Formula  Space group  System  Functional  Remark  Result  lab value
hexagonal Ti2Cr2AlC3  P6_3/mmc  Mn atom occupying a Cr lattice site, x_Mn = 25%  r2SCAN  -  DOS within ~0.4 eV of EF 0.341 states/eV per atom; spin polarization near EF 19.12 %; total spin magnetic moment of the cell 7.698 μ_B; largest atomic spin magnetic moment 2.150 μ_B  -
hexagonal PdCu3  P6_3/mmc  neutral vacant Cu site, cell size N_atoms = 24  mBEEF  doubtful  DOS within ~0.4 eV of EF 0.344 states/eV per atom  -
triclinic WCr5  P-1  -  optB88-vdW  -  DOS within ~0.4 eV of EF 0.774 states/eV per atom  -
trigonal Sc6IrTe2  P31m  Pb atom occupying an Ir lattice site, 1 out of 6  HSE06  -  DOS within ~0.4 eV of EF 0.719 states/eV per atom  -
monoclinic PdIr2Si2  C2/m  -  r2SCAN  -  DOS within ~0.4 eV of EF 0.423 states/eV per atom  -
monoclinic Sr2CaZn9  C2/m  neutral vacant Sr site, cell size N_atoms = 36  r2SCAN  -  DOS within ~0.4 eV of EF 0.444 states/eV per atom  -
NbMo3S4Se4  P-6m2  -  BEEF-vdW  -  DOS within ~0.4 eV of EF 0.248 states/eV per atom  -
orthorhombic Zr4VC2N3  Imm2  neutral vacant N site (site 1 of 3), cell size N_atoms = 30  PBEsol  -  DOS within ~0.4 eV of EF 0.377 states/eV per atom  -
hexagonal HfCrAlC  P-6m2  -  PBEsol  -  DOS within ~0.4 eV of EF 0.637 states/eV per atom; spin polarization near EF 17.83 %; largest atomic spin magnetic moment 1.159 μ_B  -
monoclinic Y3Ag3Ga8  C2/m  La atom occupying an Y lattice site (17-fold site), 1 out of 6  AM05  -  DOS within ~0.4 eV of EF 0.290 states/eV per atom  -
tetragonal ScTi2Al4  I4/mmm  neutral H interstitial, cell size N_atoms = 28  vdW-DF2  -  DOS within ~0.4 eV of EF 0.853 states/eV per atom  -
Zr10FeSb5  C2  -  BEEF-vdW  -  DOS within ~0.4 eV of EF 0.876 states/eV per atom; spin polarization near EF -0.08 %; largest atomic spin magnetic moment 2.087 μ_B  -
rhombohedral HfNbTi3C5  R3m  W atom occupying a Ti lattice site (site 3 of 3), 1 out of 12  r2SCAN+SOC  -  DOS within ~0.4 eV of EF 0.235 states/eV per atom  -
tetragonal Pd4AuCu3  P4/mmm  -  HSE06  -  DOS within ~0.4 eV of EF 0.392 states/eV per atom  -
NaBaNb2O6  Cmmm  neutral O interstitial, 30-atom cell  PBEsol  -  DOS within ~0.4 eV of EF 0.108 states/eV per atom  -
rhombohedral PtPdAgB  R3m  neutral Pd on the Ag site, cell size N_atoms = 28  HSE06  -  DOS within ~0.4 eV of EF 0.216 states/eV per atom  -
monoclinic Ge5Si3C6  Cm  -  r2SCAN+SOC  -  DOS within ~0.4 eV of EF 0.093 states/eV per atom  -
rhombohedral Nb2WMo4  R3m  vanadium atom occupying a Mo lattice site (next to 4 Mo and 4 Nb), 1 out of 16  HSE06  -  DOS within ~0.4 eV of EF 0.432 states/eV per atom  -
tetragonal Ca2Ni3GaSi4  P-4m2  Sc atom occupying a Ca lattice site, 1 out of 8  r2SCAN+SOC  -  DOS within ~0.4 eV of EF 0.368 states/eV per atom  -
Y3ZrO  Pm-3m  neutral Zr vacancy, 40-atom cell  r2SCAN  -  DOS within ~0.4 eV of EF 1.084 states/eV per atom  -
Cu2Sb-type MnAlGe  P4/nmm  -  optB86b-vdW  -  DOS within ~0.4 eV of EF 0.523 states/eV per atom; spin polarization near EF -17.22 %; largest atomic spin magnetic moment 2.076 μ_B  ordered moment = 1.4 μB (powder, for Mn, neutron diffraction)
triclinic Hf2Pt2Se3Te5  P1  vanadium atom occupying a Pt lattice site (site 2 of 2), 1 out of 4  HSE06  -  DOS within ~0.4 eV of EF 0.180 states/eV per atom; spin polarization near EF 18.86 %; total spin magnetic moment of the cell 1.493 μ_B; largest atomic spin magnetic moment 1.863 μ_B  -
monoclinic Ir10CoNi  Cm  -  MS1  -  DOS within ~0.4 eV of EF 1.182 states/eV per atom; spin polarization near EF 0.00 %; largest atomic spin magnetic moment 1.915 μ_B  -
hexagonal SrCuGe  P-6m2  -  N12  doubtful  DOS within ~0.4 eV of EF 0.603 states/eV per atom  -
MnPd14Ga  P4/mmm  neutral N interstitial, 32-atom cell  v2-sregTM  -  DOS within ~0.4 eV of EF 1.046 states/eV per atom; spin polarization near EF -1.95 %; total spin magnetic moment of the cell 9.495 μ_B; largest atomic spin magnetic moment 3.948 μ_B  -
tetragonal Ca2MgNi2  P4/mbm  neutral vacant Ni site, cell size N_atoms = 30  PBEsol  -  DOS within ~0.4 eV of EF 0.639 states/eV per atom  -
hexagonal Ta4Al3  P6/mmm  W atom occupying a Ta lattice site (8-fold site), 1 out of 16  r2SCAN  -  DOS within ~0.4 eV of EF 0.707 states/eV per atom  -
Mg3Y3PtCuZn  P3  -  AM05  -  DOS within ~0.4 eV of EF 0.783 states/eV per atom  -
NbVF6  Fm-3m  neutral F interstitial, 32-atom cell  PBEsol  not the ground state  DOS within ~0.4 eV of EF 0.667 states/eV per atom; spin polarization near EF -30.40 %; total spin magnetic moment of the cell 9 μ_B; largest atomic spin magnetic moment 2.047 μ_B  -
HfTaV2Ge2  P4mm  Zr substituting for Hf, 1 in 4  LDA  -  DOS within ~0.4 eV of EF 0.509 states/eV per atom  -
Ca3Ni2Sn4  C2/m  Ga substituting for Sn (9-fold site), 1 in 16  HSE12  -  DOS within ~0.4 eV of EF 0.335 states/eV per atom  -
trigonal Y6RuIn2  P31m  Gd atom occupying an Y lattice site (14-fold site), 1 out of 18  PBEsol  -  DOS within ~0.4 eV of EF 1.215 states/eV per atom; spin polarization near EF 0.40 %; total spin magnetic moment of the cell 7.829 μ_B; largest atomic spin magnetic moment 7.070 μ_B  -